Calculated properties

lanthanum aluminate (LaAlO3) (P3m1) / GW (G₀W₀@PBE) / calculated lowest direct bandgap 3.832 eV [lab value: LaAlO3 (R-3c): band gap = 5.6 eV (single crystal, optical measurement)]
ordered InTe0.25S0.75, nanosheet, strained +1% along both in-plane axes / HSEsol / calculated lowest direct bandgap 2.606 eV
2H-copper aluminum oxide / DFT-r2SCAN / calculated lowest direct bandgap 2.845 eV
CaGa3H3Sn3Sr2 (R3) / HSE03 / calculated lowest direct bandgap 1.217 eV
3R-CuO2Sc, at a pressure of 4.5 GPa / DFT (LDA) / calculated lowest direct bandgap 2.142 eV [lab value: CuO2Sc (3-layer polytype, R-3m) at ambient pressure: optical gap = 3.88 eV (powder, UV-vis absorption spectra)]
ordered AgAlSe0.5S1.5 (C2), (001) biaxial strain, ε = -3% / DFT (LDA) / calculated lowest direct bandgap 1.635 eV
ordered Hf0.5Zr0.5SiSe4 (I-4m2) / DFT-PBEsol / calculated lowest direct bandgap 0.913 eV
scandium tantalate (ScTaO4) (Cmmm), biaxially strained by -3% in the (100) plane, cell otherwise fixed / DFT-HSE06 / calculated lowest direct bandgap 4.118 eV
CaF2HfO2 (R3m) / revPBE / calculated lowest direct bandgap 4.504 eV
Zn2SeTe (P3m1), +2% biaxial strain in the (0001) plane / HSE06@PBE / calculated lowest direct bandgap 1.345 eV [lab value: unstrained ZnSe0.5Te0.5 (alloy, F-43m): band gap = 2.12 eV]
SnO2 (P3121) / PBEsol0 / calculated lowest direct bandgap 3.989 eV [lab value: SnO2 (P42/mnm): band gap = 3.5 eV (approximate)]
ordered Sc0.75Al0.25N (Pm), (010) biaxial strain, ε = -3% / SCAN / calculated lowest direct bandgap 1.825 eV
indium niobate (InNbO4) (P-4m2) / GW (G₀W₀@PBE) / calculated lowest direct bandgap 3.518 eV
Pb2ZrTiO6 (I4/m), +0.8% biaxial strain in the (001) plane / DFT (LDA) / calculated lowest direct bandgap 2.213 eV
Mg5O7Zn2 (C2/m) / DFT-PBEsol / calculated lowest direct bandgap 2.782 eV
K4P2Zn (R-3m), +1.5% [0001]/[1-100] shear strain / HSE06@PBE / calculated lowest direct bandgap 1.686 eV
rubidium niobate (RbNbO3) (P4mm) / DFT-HSE06 / calculated lowest direct bandgap 3.926 eV
YTaO4 (P21), +2.4% biaxial strain in the (001) plane / DFT-PBE / calculated lowest direct bandgap 3.205 eV [lab value: unstrained YTaO4 (C2/c): band gap = 5.0 eV (transmittance)]
tetragonal bismuth oxychloride / PBE0@PBE / calculated lowest direct bandgap 4.810 eV [lab value: smallest direct gap = 3.5 eV (298 K, optical absorption)]
sodium bismuth sulfide (NaBiS2) (I41/amd), under uniaxial strain of -1.2% in the [100] direction / DFT (LDA) / calculated lowest direct bandgap 0.754 eV [lab value: NaBiS2 (alloy, Fm-3m): band gap = 1.4 eV (nanostructure, optical absorption)]
N2ScY (I41/amd) / LAK / calculated lowest direct bandgap 0.678 eV
Mo4Te7S (Cm) / HSE06@PBE / calculated lowest direct bandgap 1.171 eV
ordered MgIn0.5Ga1.5O4 (R-3m), (0001) biaxial strain, ε = -1.6% / DFT-PBEsol / calculated lowest direct bandgap 2.758 eV
paraelectric lithium niobate, (11-20) biaxial strain, ε = -1.5% / PBE0@PBE / calculated lowest direct bandgap 5.252 eV [lab value: unstrained LiNbO3 (R3c): smallest direct gap = 4.3 eV (single crystal, 298 K, direct transition)]